Simulation summary

## YSeI (Pmmn, orthorhombic)
HSE06+D3 results
calculated band gap Eg: 3.2 eV

## TaTi3C4 (Cmmm, orthorhombic)
WC results
near-Fermi-level density of states (DOS, window half-width ≈ 0.2 eV): 0.244 states/eV per atom

## InAl2NP2 (P3m1, trigonal), at 8 gigapascals
PET-OMat-S (machine-learned potential) results
orientation-averaged phonon thermal conductivity at 300 K: 29.74 W/mK
κL perpendicular to c at 300 K: 34.67 W/mK
c-axis component of the lattice thermal conductivity tensor at 300 K: 19.87 W/mK
isotropic average of the lattice thermal conductivity tensor at 300 K in the absence of isotopic disorder: 29.79 W/mK

## CaLaZn3In (P3m1)
PBEsol+SOC results
near-Fermi-level density of states (DOS, window half-width ≈ 0.2 eV): 0.798 states/eV per atom

## TiAu2 (I4/mmm, tetragonal), biaxially strained by +1.2% in the (100) plane
DFT-r2SCAN results
c-axis length: 8.691 Å
crystallographic density Dx: 14.44 g/cc
avg. NN distance rNN: 2.806 Å
shortest Au–X distance (X in the first shell): 2.806 Å
longest Au–neighbour distance in the first coordination sphere: 2.922 Å
strain component in the direction normal to (100): -1.972 %
experiment: unstrained TiAu2 (C11b, I4/mmm): a = 3.419, c = 8.514 Å

## Ge5C3 (Cm, monoclinic)
DFT-PBEsol results
remark: without LO-TO splitting
highest Γ-point phonon frequency: 976 cm⁻¹

## Ta3Pd (Pm-3n)
optB88-vdW results
volume per atom: 17 A^3/atom

## CaMnSi2O6 (R-3, rhombohedral)
DFT-PBEsol results
B0: 89 GPa
experiment: CaMnSi2O6 (C2/c): bulk modulus = 97.3 GPa (single crystal, high-pressure single-crystal X-ray diffraction)